Sn₂ZrSe₄Te₂ in P3m1, +0.75% biaxial strain in the (0001) plane
functional: rVV10
remark: without LO-TO splitting
top optical phonon: 218 cm⁻¹

Au₄PdY in R3m
functional: HSE06
lowest optical phonon at the zone centre (negative if imaginary): 22.24 cm⁻¹

rock salt ScN, +4.5% uniaxial strain along [111]
functional: HSE06
lowest optical phonon at the zone centre (negative if imaginary): 274.1 cm⁻¹

Te in P3₁21, -1% uniaxial strain along [0001]
functional: r2SCAN
calculated smallest direct gap: 0.696 eV
experiment: unstrained Te (P3221): band gap = 0.33 eV